DFT results

## ScIrSbTe5 (P21/m)
r²SCAN+rVV10 results
theoretical bandgap energy: 0.00 eV

## CdSiP2 (I-42d)
GW (G₀W₀@HSE06) results
theoretical bandgap energy: 2.33 eV
observed: band gap = 2.1 eV (chalcopyrite, 77 K, pseudodirect)

## Bi2VTe5 (C2/m)
r²SCAN+rVV10 results
remark: without spin-orbit coupling
theoretical bandgap energy: 0.52 eV

## CaNbV2N5 (Cmcm)
r2SCAN meta-GGA results
theoretical bandgap energy: 0.00 eV

## LiPb4MnTa5S11 (R3m)
r²SCAN+rVV10 results
theoretical bandgap energy: 0.00 eV

## Zn3Fe2GeS8 (P-421c)
HSE06 hybrid DFT results
theoretical bandgap energy: 2.15 eV

## MoSe3 (P21)
r²SCAN+rVV10 results
theoretical bandgap energy: 1.05 eV

## Hg2AuGaTe4 (I-42m)
r²SCAN+rVV10 results
theoretical bandgap energy: 0.00 eV

## Ag2ZnRuO4 (C2/m)
r2SCAN meta-GGA results
theoretical bandgap energy: 0.39 eV

## K8SrMgW4ReO20(AsO4) (P1), no spin
HSE06 hybrid DFT results
theoretical bandgap energy: 4.21 eV

## LiInSe2 (R-3m)
HSE06 hybrid DFT results
theoretical bandgap energy: 1.63 eV
observed: LiInSe2 (Pna21): band gap = 2.8 eV (295 K, optical absorption)

## As4Te4 (P21/c)
r²SCAN+rVV10 results
theoretical bandgap energy: 0.73 eV

## LiPbNdIrO6 (P21)
HSE06 hybrid DFT results
remark: 4f levels left out
theoretical bandgap energy: 1.63 eV

## thiospinel CuFeCr4S8
r2SCAN meta-GGA results
theoretical bandgap energy: 0.28 eV

## RbBaAs (F-43m)
HSE06 hybrid DFT results
theoretical bandgap energy: 1.38 eV

## ZrTiO4 (Cmmm)
HSE06 hybrid DFT results
theoretical bandgap energy: 3.68 eV
observed: ZrTiO4 (alloy, Pbcn): band gap = 3.65 eV (diffuse reflectance at room temperature)

## CsAgF4 (I4/mcm)
r2SCAN meta-GGA results
theoretical bandgap energy: 2.42 eV

## K3NaAg4(NO3)4F4 (Pm)
HSE06 hybrid DFT results
theoretical bandgap energy: 3.49 eV

## Zr4MnBi2 (I4/mcm)
r2SCAN meta-GGA results
theoretical bandgap energy: 0.00 eV

## Ag2RhCO2F6 (P-1)
r²SCANh results
theoretical bandgap energy: 1.40 eV

## TiTc3O12 (R3m)
r2SCAN meta-GGA results
theoretical bandgap energy: 0.00 eV

## CuThZrN3 (Pnma), no spin
r2SCAN meta-GGA results
theoretical bandgap energy: 0.89 eV

## S (Pa-3)
HSE06 hybrid DFT results
theoretical bandgap energy: 3.35 eV
observed: S (Fddd): band gap = 2.65 eV (direct)

## RbCaVO4 (P21/m)
r2SCAN meta-GGA results
theoretical bandgap energy: 4.44 eV